Calculated properties

r2SCAN+rVV10 predicts that a fluorine atom occupying an oxygen lattice site (FO) (site 4 of 6) in O₈W₂Zr (Pmn2₁, #31) (site fraction 1/32) has a total spin moment per cell of 1 μB and a maximum site-projected spin moment of 0.374 μB.

DFT-HSE06 predicts that a neutral vacant phosphorus site (VP) (site 3 of 4) in ordered Ta₀.₅Nb₀.₅P (C2, #5) (36-site supercell) has a calculated gap between the highest occupied and lowest unoccupied levels of 0.000 eV.

PET-OMat-S (machine-learned potential) gives a nickel atom occupying a copper lattice site (NiCu) (site 2 of 2) in Cu₂KNbSe₄ (Pm, #6) (site fraction 1/8) an energy of substitution of 0.3 eV.

r2SCAN+rVV10 gives FeB-type BTi a DOS within ~0.2 eV of E_F of 0.459 states/eV per atom.

DFT-HSE06 gives a germanium atom occupying a tin lattice site (GeSn) in stannite-type Ag₂S₄SnZn (site fraction 1/4) an a-axis lattice constant of 5.476 Å, a lattice parameter c of 12.20 Å, a mean dopant-site bond length (CN = 4) of 2.248 Å and a change in cell volume per atom of -1.607 %.

DFT-r2SCAN predicts that Ag₄Mg₅Pd (101) (P4/mmm, #123) (slab thickness = 12.7 Å) has a surface energy γ of 1.2 J/m2.

DFT-PBEsol gives BaRh2Zn2 (I4/mmm) an atomic volume of 19 A^3/atom.

DFT-PBEsol gives AlAs₂GaInSb (P1, #1) (remark: doubtful: it relaxed to a cell whose proportions differ from the given one's by over 8%) a calculated Vickers hardness (empirical relation) of 4.834 GPa, a longitudinal sound velocity v_l (polycrystalline) of 4.482 km/s, a polycrystalline shear wave velocity of 2.513 km/s and a Debye temperature from elastic constants of 279.7 K.

EAM (force field) predicts that Mo (Im3̄m, #229) has a G_Hill of 123.7 GPa, a VRH-averaged elastic modulus E of 320.4 GPa, a single-crystal elastic constant C11 of 449.4 GPa, a single-crystal elastic constant C12 of 167.1 GPa, a single-crystal elastic constant C44 of 113.2 GPa and a Poisson's ratio (Hill) of 0.295. As measured, it has a shear modulus of 117 GPa (297 K), a Young's modulus of 324 GPa (bcc), a C11 of 465 GPa (bcc, single crystal), a C12 of 172 GPa (bcc, single crystal, 300 K, adiabatic), a C44 of 110 GPa (bcc) and a Poisson's ratio of 0.293 (bcc, 298 K).

DFT-r2SCAN gives a neutral In-on-Sc antisite (site 2 of 2) in MgSc4In3 (Pmma) (32-atom cell) a DOS within ~0.4 eV of E_F of 0.724 states/eV per atom.

GW (G0W0 from r2SCAN) gives La3Ga5SnO14 (P321) a calculated E_g of 5.5 eV. As measured, it has a band gap of 4.6 eV (UV-vis absorption edge).

DFT-HSE06 predicts that Te₃Tl₂ (010) (C2/c, #15) (slab thickness = 12.9 Å) has an electron affinity of 3.8 eV.

HISS predicts that BeZn3SeTe3 (Cm) has an atomic volume of 25 A^3/atom.

r2SCAN+SOC gives a scandium atom occupying an indium lattice site (ScIn) (6-fold site) in In₅Se₈ (I4̄m2, #119) (site fraction 1/10) (remark: doubtful: the average over energy may be far from the value at the Fermi level itself, and can even change the other way) a DOS within ~0.4 eV of E_F of 0.617 states/eV per atom.

DFT-r2SCAN predicts that a tin atom occupying a phosphorus lattice site (SnP) in LiO₄PZn (I4̄, #82) (site fraction 1/5) has an a-axis lattice constant of 4.680 Å, a lattice parameter c of 7.844 Å, a mean dopant-site bond length (CN = 4) of 1.949 Å and a change in cell volume per atom of 4.330 %.

DFT-PBEsol predicts that a neutral Te vacancy in La4SbAs2Te (P2/m) (32-atom cell, from the pure elements) has an energy of formation of 4.1 eV.